Within DFT-PBEsol, Sr3NbFe2S9 [P-3m1] is found to have a density of states within about 0.4 eV of the Fermi level of 0.558 states/eV per atom, a spin polarisation near the Fermi level of -32.18 % and a largest spin moment on one atom of 2.518 μB. Within DFT-PBEsol, CsGeO [I4/mmm] is found to have a volume of 30.0 Å³ per atom. Within DFT-PBEsol, monoclinic NaHO is found to have a volume of 10.4 Å³ per atom. In the lab, it shows a volume of 10.98 Å³/atom (diffraction). PbSn₃O₈ [Immm] (on the lattice of Mo3PbO8) was studied in DFT-HSE06, where its calculated band gap equals 1.89 eV.